crystal	symmetry	system	theory	maximum local spin moment [Bohr magnetons]	measured
Mg3Mn9O16	C2	-	r2SCAN meta-GGA	4.420	-
monoclinic K4Ni8Ga	C2/m	-	DFT (PBE)	0.610	-
LiCrSi2O6 pyroxene	C2/c	ferromagnetic (001) planes stacked antiferromagnetically	PBE+U	2.961	LiCrSi2O6 (monoclinic pyroxene, low-temperature, P21/c): ordered moment = 2.06 μB (powder, for Cr, neutron diffraction)
Mn2SeTe	P-6m2	-	HSEsol	4.379	-